How well do first-principles methods describe Na2Tm2B2TeO10 (P21/c)?

Volume: calculated: r2SCAN meta-GGA 11.69 Å³/atom | measured: 11.82 Å³/atom (293 K, diffraction)